First-principles data

When NbVPd6 in P-6m2 is calculated with r²SCAN (remark: without LO-TO splitting), the ω_max(Γ) is 230 cm-1.

When Lu4AsTe3 in Cmmm (on the lattice of Sc4AsTe3) is calculated with r²SCAN, the mean nearest-neighbor separation is 2.811 angstrom and the mean bond length between the Lu site and its 6 nearest neighbours is 2.906 angstrom.

We ran BEEF-vdW on PbZnSSe in P63mc and found that its computed Eg is 1.12 eV.

We ran rVV10 on the lead tin sulfide PbSnS2 in Amm2 (under biaxial strain of +2% in the (001) plane) and found that its mean atomic volume is 26.6 Å^3/atom.

When barium chromate(V) in R-3m is calculated with r²SCAN+SOC (remark: doubtful: the cell's symmetry or starting geometry may have kept it from a lower structure), the average DOS within approximately ±0.4 eV of the Fermi level is 0.398 states/eV per atom and the maximum site-projected spin moment is 0.973 μB.

We ran PET-OMat-S (machine-learned potential) on the Zr-Au-Al compound Zr2AuAl3 in R-3m (remark: without LO-TO splitting) and found that its ω_max(Γ) is 449 cm-1.

We ran BEEF-vdW on Ni2CuIO6 in R3 and found that its computed Eg is 0.00 eV.

We ran HSE06+D3 on C3H5N9 in P-1 (under biaxial strain of +1.5% in the (001) plane) and found that its mean atomic volume is 10.0 Å^3/atom. In the lab, unstrained C3H5N9 (P-1) shows a volume of 9.92 Å³/atom (150 K, diffraction).